Calculated properties

r2SCAN run on Pd3CuZn intermetallic (Cmcm) finished: volume per atom = 13.8 Å³/atom
r2SCAN+rVV10 run on C8H13ClN2O4Pd (P21/m) finished: volume per atom = 10.4 Å³/atom
r2SCAN+rVV10 run on Ba8Pt3Ag intermetallic (R-3m) finished: volume per atom = 45.2 Å³/atom
r2SCAN run on lanthanum iridium silicide LaIr2Si2 (P4/nmm) finished: volume per atom = 17.6 Å³/atom [observed: LaIr2Si2 (I4/mmm): volume 17.18 Å³/atom (diffraction)]
r2SCAN run on Mg4PdPt intermetallic (C2/m) finished: volume per atom = 17.6 Å³/atom
r2SCAN+U run on BaCeIO2 (Cmcm) finished: volume per atom = 26.4 Å³/atom
r2SCAN+U run on rubidium copper chloride RbCuCl3 (C2/c) finished: volume per atom = 25.9 Å³/atom [observed: RbCuCl3 (Pbcn): volume 25.63 Å³/atom (diffraction)]
r2SCAN run on Ti5Mo2Rh (Pbam) finished: volume per atom = 15.9 Å³/atom
r2SCAN run on CaMgAu2Al intermetallic (I-4m2) finished: volume per atom = 21.2 Å³/atom
r2SCAN run on Ti3PdPt2ZnIn2 (Amm2) finished: volume per atom = 16.6 Å³/atom
r2SCAN run on Mg2PtZn intermetallic (Pmmn) finished: volume per atom = 16.2 Å³/atom
r2SCAN+rVV10 run on strontium bismuth oxide SrBi2O4 (R-3m) finished: volume per atom = 19.1 Å³/atom
r2SCAN run on Hf2Ta4Ga3C3 (C2/c) finished: volume per atom = 14.7 Å³/atom
r2SCAN+rVV10 run on ZnScInTe3 (P21/m) finished: volume per atom = 30.0 Å³/atom
r2SCAN run on ZrAu intermetallic (P4/mmm) finished: volume per atom = 19.7 Å³/atom
r2SCAN+U+rVV10 run on potassium chromium chloride K2CrCl6 (Fm-3m) finished: volume per atom = 24.4 Å³/atom